monoclinic Si5GeN8 (Pm), (001)-plane biaxial strain: +2% by PET-OMat-S (machine-learned potential) => V/N 11.2 A^3/atom
orthorhombic AuLiS (Fddd) by DFT (PBE) (remark: without LO-TO splitting) => top zone-centre optical mode 341 1/cm
tetragonal SnSi2CO8 (P-4m2) by SCAN (remark: doubtful: it includes the strain energy of another functional's geometry) => formation energy -1.93 eV per atom
rhombohedral GaSc3Cu2O8 (R-3m), (11-20) biaxial strain, ε∥ = +3%, ε⊥ = 0 by DFT (PBE) => magnetization M 0.14 Bohr magnetons per atom
CrNbCSi (R3m) by AM05 => calculated energy gap 0.00 eV
orthorhombic TiPbO4 (Cmmm), (001)-plane biaxial strain: -1.2% by PET-MAD-S 1.6 (machine-learned potential) => V/N 12.0 A^3/atom
rhombohedral Ag2NiRu (R3m) by DFT (PBE) => V/N 15.0 A^3/atom
1T-tantalum diselenide by rev-vdW-DF2 => unit-cell parameter a 3.469 Å, unit cell dimension c 6.272 Å, crystal density 8.609 g/cc, average distance from each atom to its closest neighbor 2.606 Å, shortest Ta nearest-neighbour distance 2.606 Å, maximum first-shell bond length around tantalum 2.606 Å; vs measured: a = 3.48 Å (CdI2 type), density 8.569 g/cm³ (1T)
monoclinic Sb4S2TeSeI4 (Pm), [010]–[100] shear strain: +3.6% by PBE+D3(BJ) => conduction-band effective mass 0.31 mₑ
hexagonal TaTiSi2 (P-6m2), [11-20]–[0001] shear strain: +1.12% by r2SCAN meta-GGA => average distance from each atom to its closest neighbor 2.648 Å, shortest Ta nearest-neighbour distance 2.685 Å, maximum first-shell bond length around tantalum 2.929 Å
orthorhombic NbTaSb2 (Imm2) by PET-OMat-S (machine-learned potential) => formation energy -0.03 eV per atom
orthorhombic TiZr3O8 (C222), (100) biaxial strain, ε∥ = -2.25%, ε⊥ = 0 by PBE+U (remark: doubtful: it includes the strain energy of another functional's geometry) => strain energy per atom 41.33 meV per atom
tetragonal AlTi5I2 (I4/mmm), -2% strain applied along the [001] axis by PBE+D3(BJ) => unit-cell parameter a 3.925 Å, unit cell dimension c 21.57 Å, crystal density 5.198 g/cc, average distance from each atom to its closest neighbor 2.797 Å, shortest I nearest-neighbour distance 2.861 Å, maximum first-shell bond length around iodine 2.861 Å
tetragonal HfGeN2 (P4/mmm) by revPBE => C13 106.5 GPa, C33 339.5 GPa, C44 59.36 GPa, Hill-averaged Poisson ratio 0.303, aggregate compressional wave velocity VP 5.534 km s⁻¹, vt (polycrystal) 2.939 km s⁻¹
cubic iron monoaluminide (Pm-3m), (110)-plane biaxial strain: -2% by DFT (PBEsol) => electronic DOS in a window of about ±0.2 eV centered on the Fermi energy 1.028 states/eV per atom, avg. Fermi velocity vF 3.293 10⁵ m/s, near-EF spin polarization -71.62 %, largest single-site spin moment (m_max) 0.721 μ_B, strain energy per atom 12.98 meV per atom; vs measured: unstrained FeAl (Pm-3m): ordered moment 0 μB (for Fe)
TaZr2C2Si (P3m1) by rev-vdW-DF2 (remark: doubtful: it includes the strain energy of another functional's geometry) => formation energy -0.84 eV per atom
orthorhombic Sn4Co4Dy3 (Immm) by DFT (PBE) => unit-cell parameter a 4.495 Å, b lattice parameter 6.925 Å, unit cell dimension c 14.19 Å
NiCuAl2 (P4/mmm), +1% biaxial strain in the (001) plane by MACE-MPA-0 (machine-learned potential) (remark: without LO-TO splitting) => top zone-centre optical mode 334 1/cm
LuBiSc2O6 (P4/mmm) by MACE-MPA-0 (machine-learned potential) (remark: without LO-TO splitting) => top zone-centre optical mode 786 1/cm
PdNi3Si4 (Pm), +1% uniaxial strain along [001] by GFN1-xTB (tight binding) (remark: doubtful: it relaxed to a cell whose proportions differ from the given one's by over 8%) => strain energy per atom 0.395 meV per atom, uniaxial tensile stress (negative in compression) 0.713 GPa
GaAlNSb (Pmm2) by DFT (PBEsol) => formation energy -0.18 eV per atom
SiGe (Ama2), -1.6% uniaxial strain along [100] by PET-MAD-S 1.6 (machine-learned potential) => lowest Γ-point phonon frequency excluding acoustic modes (imaginary reported as negative) 76.02 1/cm
tetragonal CrTiCa2O6 (P4/mmm), P = 8 GPa by DFT (PBE) => unit-cell parameter a 3.778 Å, unit cell dimension c 7.582 Å, crystal density 4.235 g/cc, average distance from each atom to its closest neighbor 2.036 Å, shortest Cr nearest-neighbour distance 1.867 Å, maximum first-shell bond length around chromium 1.889 Å
Na3LiS4 (P-3m1), +2.4% biaxial strain in the (0001) plane by DFT-LDA => calculated direct gap Eg,dir 1.320 eV